At the PET-OMat-S (machine-learned potential) level, GaNbC2 (gallium niobium carbide) (space group #186) (cell parameters taken from GaVC2) (remark: without LO-TO splitting) shows a highest-frequency Γ mode without LO–TO splitting of 841 cm^-1. At the PET-OMAD-S (machine-learned potential) level, MoRuN2 (molybdenum ruthenium nitride) (space group #156) (remark: without LO-TO splitting) shows a highest-frequency Γ mode without LO–TO splitting of 652 cm^-1. According to MACE-MPA-0 (machine-learned potential), S (space group #152) (remark: doubtful: it relaxed to a cell whose proportions differ from the given one's by over 8%; without LO-TO splitting) has a highest-frequency Γ mode without LO–TO splitting of 463 cm^-1. Measurements on S (Fddd) find a highest zone-centre phonon of 476.8 cm⁻¹ (vibrational spectroscopy below 20 K). According to PET-MAD-S 1.6 (machine-learned potential), Zn4SeTe3 (space group R3m) (remark: without LO-TO splitting) has a highest-frequency Γ mode without LO–TO splitting of 217 cm^-1. According to MACE-MPA-0 (machine-learned potential), ordered HgSe0.2Te0.8 (space group #160) (remark: without LO-TO splitting) has a highest-frequency Γ mode without LO–TO splitting of 147 cm^-1. According to PET-OMat-S (machine-learned potential), NiSbS4 (space group #10) (remark: doubtful: it relaxed to a cell whose proportions differ from the given one's by over 8%; without LO-TO splitting) has a highest-frequency Γ mode without LO–TO splitting of 322 cm^-1. At the r2SCAN level, NaMgF3 (space group Pnma) (+0.75% biaxial strain in the (001) plane) (remark: without LO-TO splitting) shows a highest-frequency Γ mode without LO–TO splitting of 495 cm^-1. According to PBEsol, MgGeN2 (space group #156) (+3% uniaxial strain parallel to [0001]) (remark: without LO-TO splitting) has a highest-frequency Γ mode without LO–TO splitting of 803 cm^-1. At the r2SCAN level, CsCl-type RbI (space group Pm-3m) (+2% biaxial strain in the (001) plane) (remark: without LO-TO splitting) shows a highest-frequency Γ mode without LO–TO splitting of 57 cm^-1. In experiments on RbI (Fm-3m), the highest zone-centre phonon is 76 cm⁻¹ (film, far-infrared transmission). According to PET-OMat-S (machine-learned potential), HfTiV2O8 (space group Pm) (remark: without LO-TO splitting) has a highest-frequency Γ mode without LO–TO splitting of 983 cm^-1. According to SevenNet-0 (machine-learned potential), the Ir-Cu-Al compound IrCuAl2 (space group #156) (remark: without LO-TO splitting) has a highest-frequency Γ mode without LO–TO splitting of 417 cm^-1. According to PBEsol, hcp Co (space group #194) (remark: without LO-TO splitting) has a highest-frequency Γ mode without LO–TO splitting of 270 cm^-1. According to PBEsol, ZnTeO4 (space group F-43m) (remark: without LO-TO splitting) has a highest-frequency Γ mode without LO–TO splitting of 884 cm^-1. According to PET-OMat-S (machine-learned potential), the Mn-Ir-Pd compound Mn2IrPd (space group #123) (remark: not the ground state; without LO-TO splitting) has a highest-frequency Γ mode without LO–TO splitting of 254 cm^-1. According to SevenNet-l3i5 (machine-learned potential), InScAl2O6 (indium scandium aluminum oxide) (space group #44) (remark: without LO-TO splitting) has a highest-frequency Γ mode without LO–TO splitting of 712 cm^-1. At the PBEsol level, ZnSO4 (space group I-4) (remark: without LO-TO splitting) shows a highest-frequency Γ mode without LO–TO splitting of 1064 cm^-1. At the PET-OMat-S (machine-learned potential) level, InBAsP (space group #25) (remark: without LO-TO splitting) shows a highest-frequency Γ mode without LO–TO splitting of 580 cm^-1. At the PET-OMAD-S (machine-learned potential) level, ilmenite NaSbO3 (space group R-3) (+2.4% biaxial strain in the (0001) plane, other dimensions held) (remark: without LO-TO splitting) shows a highest-frequency Γ mode without LO–TO splitting of 603 cm^-1. According to SevenNet-0 (machine-learned potential), BaPbSi2O6 (space group #38) (remark: doubtful: it relaxed to a cell whose proportions differ from the given one's by over 8%; without LO-TO splitting) has a highest-frequency Γ mode without LO–TO splitting of 971 cm^-1. According to MACE-MPA-0 (machine-learned potential), MnBC (space group P-6m2) (remark: without LO-TO splitting) has a highest-frequency Γ mode without LO–TO splitting of 937 cm^-1. According to LDA, CdSnF4 (cadmium tin fluoride) (space group #166) (remark: doubtful; without LO-TO splitting) has a highest-frequency Γ mode without LO–TO splitting of 336 cm^-1. According to PBEsol, ordered Sn0.125Si0.875 (space group #38) ((001) biaxial strain, ε = +2%) (remark: doubtful: differences from other cells or methods may come from unequal k-meshes, smearings or other settings; without LO-TO splitting) has a highest-frequency Γ mode without LO–TO splitting of 468 cm^-1. According to LDA, PbSnSSe (space group P4/mmm) (+2% uniaxial strain along [110], other dimensions held) (remark: without LO-TO splitting) has a highest-frequency Γ mode without LO–TO splitting of 117 cm^-1. At the PBE level, wurtzite CdSe (space group P63mc) (remark: without LO-TO splitting) shows a highest-frequency Γ mode without LO–TO splitting of 173 cm^-1. At the SevenNet-0 (machine-learned potential) level, Si5Ge3 (space group P-43m) (-2.25% uniaxial strain along [110], other dimensions held) (remark: without LO-TO splitting) shows a highest-frequency Γ mode without LO–TO splitting of 379 cm^-1. At the MACE-MPA-0 (machine-learned potential) level, Pb2TiSnO6 (lead titanium tin oxide) (space group #107) (remark: without LO-TO splitting) shows a highest-frequency Γ mode without LO–TO splitting of 724 cm^-1. At the PBEsol level, rock-salt ScSb (space group Fm-3m) (remark: without LO-TO splitting) shows a highest-frequency Γ mode without LO–TO splitting of 221 cm^-1. According to CHGNet 0.3.0 (machine-learned potential), the Ni-Cu compound NiCu3 (space group #221) (remark: without LO-TO splitting) has a highest-frequency Γ mode without LO–TO splitting of 207 cm^-1. According to CHGNet 0.3.0 (machine-learned potential), the Fe-Mn compound FeMn (space group #221) (remark: without LO-TO splitting) has a highest-frequency Γ mode without LO–TO splitting of 98 cm^-1. At the PET-OMat-S (machine-learned potential) level, InAlO3 (indium aluminum oxide) (space group #194) (-1% uniaxial strain parallel to [0001]) (remark: without LO-TO splitting) shows a highest-frequency Γ mode without LO–TO splitting of 764 cm^-1. At the PBE level, CuO (space group Fm-3m) (at 16 GPa) (remark: without LO-TO splitting) shows a highest-frequency Γ mode without LO–TO splitting of 415 cm^-1. Experiment gives CuO (monoclinic tenorite, C2/c) at ambient pressure a highest zone-centre phonon of 633.5 cm⁻¹ (powder, in situ Raman). According to PBEsol, NaLiZrMoO6 (space group R3) (on the lattice of NaLiTiMoO6) (remark: without LO-TO splitting) has a highest-frequency Γ mode without LO–TO splitting of 907 cm^-1.